Simulation summary

Eu₃La₂Ir₃Al₂ [I2₁3, cubic] by PBE+U -> largest spin moment on one atom 6.720 μB
perovskite BaSnO₃ by optB88-vdW -> volume 14.7 Å³ per atom [experimental value: volume 13.87 Å³/atom (diffraction)]
Hf₂TiTe₆ [P3̄m1, trigonal] by r2SCAN+D3(BJ) -> density 7.355 g/cm³, mean distance to the nearest neighbour 2.840 Å, lattice constant a 3.906 Å, lattice constant c 20.00 Å, mean distance from the Te site to its 3 nearest neighbours 2.840 Å
Zr₃CN [R3c, rhombohedral] by PET-OMat-S (machine-learned potential) -> lowest optical phonon at the zone centre (negative if imaginary) 146.7 cm⁻¹
AuTlSe₂ [I4̄m2, tetragonal] by PBEsol -> formation energy 0.03 eV per atom
ZrTaCN [P4/mmm, tetragonal] by r2SCAN -> volume 11.7 Å³ per atom
Rb2PdCl4 [P4/mmm], +2.4% biaxial strain in the (001) plane by PET-MAD-S 1.6 (machine-learned potential) -> volume 33.4 Å³ per atom
YGaN₂ [P3m1, trigonal], same cell size and shape as InGaN₂ by PBE -> mean distance to the nearest neighbour 1.996 Å, mean distance from the Y site to its 4 nearest neighbours 2.167 Å
PdNiZnAg [Cm, monoclinic] by LDA (remark: doubtful: it includes the strain energy of another functional's geometry) -> formation energy -0.04 eV per atom
HfZrTiGeO₈ [I4̄, tetragonal] by mBJ -> calculated smallest direct gap 4.421 eV
Cd₅SeTe₄ [R3m, rhombohedral] by Stillinger-Weber (force field) -> volume 32.7 Å³ per atom
NbNiV2Si4 [Pmm2] by PBE -> density of states within about 0.2 eV of the Fermi level 0.477 states/eV per atom
HfSnS₂Se₂ [P3m1, trigonal], +1.5% biaxial strain parallel to (0001) by PBE+D3(BJ) -> volume 24.1 Å³ per atom
Sc₃InN₄ [C2/m, monoclinic], +2% biaxial strain parallel to (001) by PBE -> volume 12.2 Å³ per atom
Co₂PtPd [Pmmm, orthorhombic], collinear AFM, moments changing sign from one (010) plane to the next by PBE -> volume 13.4 Å³ per atom
Pd5Hg [P3m1] by PBE (remark: doubtful) -> density of states within about 0.4 eV of the Fermi level 1.237 states/eV per atom
ZrSn₂S₆ [C2/m, monoclinic], -0.75% biaxial strain parallel to (001) by rev-vdW-DF2 -> hole mass (harmonic mean over directions) 0.992 m_e, energy relative to the unstrained cell 1.255 meV/atom, mean in-plane stress, positive in tension -1.061 GPa
BSb [F4̄3m, cubic] by PBEsol (remark: without LO-TO splitting) -> highest zone-center phonon frequency 587 cm⁻¹
Ga₂AsSb [Pmm2, orthorhombic], +2% equibiaxial strain in (001), other strain components zero by PBE -> mean distance to the nearest neighbour 2.587 Å, shortest distance from Sb to its first shell of neighbours 2.674 Å, longest distance from Sb to its first shell of neighbours 2.734 Å
HfTiO₄ [Pmn2₁, orthorhombic], -1.2% biaxial strain parallel to (010) by PBEsol -> volume 18.3 Å³ per atom
Ga2AlN3 [I-4m2] by rSCAN -> volume 11.0 Å³ per atom
HfVSiGe [Pmm2, orthorhombic], +3.6% biaxial strain parallel to (001) by PBEsol -> density of states within about 0.2 eV of the Fermi level 0.496 states/eV per atom, energy relative to the unstrained cell 26.97 meV/atom, mean in-plane stress, positive in tension 8.132 GPa
FeCoSi₄ [R3̄m, rhombohedral], uniaxial strain ε = +2.4% along [11̄00] by SCAN -> calculated band gap 0.00 eV
Mg2ZnO3 [P-3m1], +2.4% biaxial strain in the (0001) plane by PBEsol -> volume 9.8 Å³ per atom
Hf₂Ti₃N₅ [R3̄m, rhombohedral], uniaxial strain ε = -0.5% along [0001] by PBE -> density of states within about 0.2 eV of the Fermi level 0.404 states/eV per atom, energy relative to the unstrained cell 0.301 meV/atom, uniaxial stress, positive in tension -1.778 GPa
FeSeO4 [Cmcm] by LDA (remark: not the ground state; doubtful: it includes the strain energy of another functional's geometry) -> formation energy -1.20 eV per atom
AlB₃P₄ [Imm2, orthorhombic] by LDA -> calculated band gap 0.50 eV
SnGeSe₄ [I4̄, tetragonal] by GLLB-SC -> calculated band gap 2.66 eV
CdMg₅Te₆ [C2, monoclinic] by LDA -> formation energy -0.74 eV per atom
GeSi5 [P3m1] by r2SCAN -> calculated band gap 0.74 eV
SiGe [P3̄m1, trigonal] by Tersoff (force field) -> bulk modulus 86 GPa
Mg₃Zn₅O₈ [Pm, monoclinic], uniaxial strain ε = +2% along [001] by PW91 -> mean electron effective mass 0.24 electron masses